According to r2SCAN+rVV10, the (110) face of Bi3Ca7O2 [I4/mmm] has a surface energy of 0.68 J/m².
In the lab, Ta2ZnO6 (Pbcn) shows a volume of 11.32 Å³/atom (diffraction). At the r2SCAN+rVV10 level, Ta2ZnO6 [Imm2] shows a volume of 11.9 Å³/atom.
According to r2SCAN+rVV10, In2Te [R-3m] has a modulus of rigidity of 16 GPa and an E-modulus of 41 GPa.
According to r2SCAN+U, Sc2MnNiO6 [P21/c] (remark: without scattering by spins) has a r2SCAN+U phonon thermal conductivity in the a direction at 300 K from Boltzmann transport theory of 4.97 W/m-K, a r2SCAN+U phonon thermal conductivity in the b direction at 300 K from the Boltzmann transport equation of 5.40 W/m-K, a κph ∥ c (300 K, BTE, r2SCAN with Hubbard U) of 4.64 W/m-K, a lattice thermal conductivity along the most conductive direction at 300 K (BTE, r2SCAN+U) of 5.40 W/m-K and a directionally averaged isotopically pure lattice thermal conductivity κ_lat at 300 K from the Boltzmann transport equation with r²SCAN+U of 4.94 W/m-K.
According to r2SCAN with independent particles and HSE06's gap, where absorption reaches 1 per μm, rutile SnO2 [P42/mnm] (remark: 0.79 eV above the gap) has an E(α = 1 μm⁻¹) of 3.72 eV.
According to DFT-r2SCAN, Ni3Ti2P3 [Pnma] has a magnetic moment of 0.00 μB per atom.
At the DFT-r2SCAN level, TaZnGa2 [P4/mmm] shows a volume of 15.3 Å³/atom.
According to DFT-r2SCAN, Sc2Cu2Zn15 [R-3m] has a magnetic moment of 0.00 μB per atom.